First-principles data

With r2SCAN meta-GGA, we obtain for Hf₄Y₄N₇F (R3m) (ISPIN = 1) an enthalpy of formation of -1.96 eV/atom.
Calculations on Ni₂La₃B₂N₃ (I4/mmm) with r2SCAN meta-GGA yield a net spin moment of 0.00 μB/atom.
With r2SCAN meta-GGA, we obtain for Ni₂LaP₂ (I4/mmm) a net spin moment of 0.00 μB/atom.
Calculations on TiMg₃₁O₃₂ (Pm-3m) with r2SCAN0 yield an atomic volume of 9.2 Å^3/atom.
Calculations on Ru₃Sr₆O₁₄ (P3) with r2SCAN meta-GGA (remark: the magnetic order is undecided) yield a net spin moment of 0.00 μB/atom.
With r2SCAN meta-GGA, we obtain for IrCo (100) (Pmma) an E_vac − EF of 5.09 eV.
With r2SCAN meta-GGA, we obtain for M'-type TaGdO₄ an enthalpy of formation of -3.51 eV/atom.
Calculations on Cd₂GeO₄ (Pnma) with HSE06 hybrid DFT yield a calculated smallest valence-to-conduction band separation at the same k-point of 3.08 eV and a calculated band gap with SOC of 3.08 eV. In the lab, it shows an optical gap of 3.15 eV (taken as an indirect transition, at an unstated temperature, from photoelectrolysis spectra).